DFT results

UIr (P21/c), +3% uniaxial strain along [010] by optPBE-vdW → magnetization M 0.70 μ_B/atom [observed: unstrained UIr (P21/c): saturation moment per atom 0.25 μB (2 K, magnetisation along the easy axis)]
Cr1 Cu1 O4 (Cmcm), +1.6% axial strain in the [100] direction by M06-SX → magnetization M 0.17 μ_B/atom
Co1 Ni9 Pt2 (P4/mmm) by AM05+SOC → magnetization M 0.66 μ_B/atom
NpCr2Ge2 (I4/mmm) by r2SCAN meta-GGA → magnetization M 0.75 μ_B/atom
Co2Ni2Cu3 (Imm2), at 16 GPa by HSE06 hybrid DFT → magnetization M 0.74 μ_B/atom
Ag1 Co1 Ru1 (Pmm2) by r2SCAN meta-GGA → magnetization M 0.75 μ_B/atom
Co1 Ni1 Pd1 (Imm2), biaxial ε$_∥$ = -0.8%, (001) plane by GGA-PBEsol → magnetization M 0.93 μ_B/atom
Na2MnSnS4 (I-4), on the lattice of Na2MnSnSe4 by GGA-PBEsol → magnetization M 0.00 μ_B/atom